formula & symmetry & case & theory & remark & theoretical smallest direct gap [eV] & expt. \\
\hline
AlN & #187 & - & GW (G0W0@PBE) & - & 2.832 & AlN (F-43m): smallest direct gap = 5.93 eV (film, spectroscopic ellipsometry) \\
GeSiN2O & P21 & -1.2% biaxial strain in the (001) plane & PBEsol & - & 3.955 & - \\
hexagonal La$_2$O$_2$S & - & [0001] axis strained by +2.4%, remaining dimensions unchanged & r²SCAN & - & 3.710 & - \\
ZnF$_2$ & #225 & under 2.5 GPa pressure & HSE06 & - & 6.951 & ZnF2 (P42/mnm) at ambient pressure: band gap = 7.0 eV \\
Ge$_3$SiO$_8$ & #148 & under biaxial strain of -2.4% in the (0001) plane & LDA & - & 1.970 & - \\
Cd2TiSnO6 & R3 & +1.6% biaxial strain in the (0001) plane & r²SCAN & - & 2.797 & - \\
cubic perovskite AlLaO$_3$ & - & +3% [111] uniaxial strain & LDA & - & 3.420 & unstrained AlLaO3 (R-3c): band gap = 5.6 eV (single crystal, optical measurement) \\
MoW$_2$Si$_6$ & #21 & under biaxial strain of -2% in the (001) plane & RPBE & doubtful: the gap is so narrow that the bands may be crossed or inverted & 0.629 & - \\
wurtzite GaN & - & [1-100] axis strained by +2.4%, remaining dimensions unchanged & GW (G0W0@PBEsol) & - & 2.827 & unstrained GaN (wurtzite, P63mc): band gap = 3.4 eV (optical) \\
Ga$_2$PAs & #31 & - & PBE0 & - & 2.623 & GaP0.5As0.5 (alloy, F-43m): smallest direct gap = 2.04 eV (polycrystal, 1e+17 carriers per cm³, 300 K, electroreflectance) \\
B$_2$NP & #160 & - & PBE & - & 1.350 & - \\
SnZrPb$_2$O$_6$ & #107 & in the Pb$_2$ZrTiO$_6$ lattice & PBEsol & - & 2.759 & - \\
In$_3$P$_2$As & #156 & - & HSE06@PBE & - & 0.870 & - \\
ZnBeO$_2$ & #156 & - & optB88-vdW & - & 2.308 & - \\
Zn$_2$STe & #160 & - & HSE06 & - & 1.245 & - \\
Ta$_2$O$_5$ & #59 & +2.25% biaxial strain parallel to (001), zero out-of-plane strain & HSE06 & - & 4.167 & unstrained Ta2O5 (Amm2): band gap = 4.0 eV (powder, diffuse reflectance) \\
AlInPSb & #156 & - & PBE+D3(BJ) & doubtful: the gap is so narrow that the bands may be crossed or inverted & 0.096 & - \\
Ge6SSe3Te2 & C2/m & - & r²SCAN+rVV10 & doubtful: the gap is so narrow that the bands may be crossed or inverted & 0.088 & - \\
SbPO5 & C2/c & +3.6% shear strain between [010] and [100] & HSE06@PBE & - & 4.921 & - \\
SnBaGe$_3$O$_9$ & #188 & - & PBE+D3 & - & 3.007 & - \\
hexagonal WO$_3$ & #191 & -1% [11-20] uniaxial strain & HSE06@PBE & - & 2.913 & unstrained WO3 (P21/c): smallest direct gap = 3.5 eV (direct optical gap, photoelectrochemical) \\
HgCd$_5$Se$_6$ & #8 & [100] axis strained by +2.4%, remaining dimensions unchanged & PBE & - & 0.279 & - \\
Sr5As3H & P63/mcm & - & HSE06@PBE & - & 1.385 & - \\
V$_2$SrO$_6$ & #225 & in the CaV$_2$O$_6$ lattice & HSEsol & - & 0.837 & - \\
zinc-blende SiGe & F-43m & - & GW (G0W0@PBE) & - & 2.463 & - \\
Ge$_5$Si$_3$ & #156 & - & GFN1-xTB (tight binding) & doubtful: the gap is so narrow that the bands may be crossed or inverted & 0.430 & - \\
Hg$_2$CdSe$_3$ & #156 & - & HSE06 & - & 0.323 & - \\
ordered InTe₀.₂₅Se₀.₂₅S₀.₅ & Pm, #6 & - & HSE06@PBE & - & 1.752 & - \\
Ti$_2$SrCaO$_6$ & #99 & under biaxial strain of -3% in the (001) plane & PBE & - & 2.587 & - \\
BGa₄N₆Y & No. 156 & - & HSE06@PBE & - & 2.876 & - \\
AlGaAsSb & #160 & - & PBE & - & 0.248 & - \\
Mg$_3$HgS$_2$Se$_2$ & #156 & under biaxial strain of -3% in the (11-20) plane & HSE06@PBE & - & 2.037 & - \\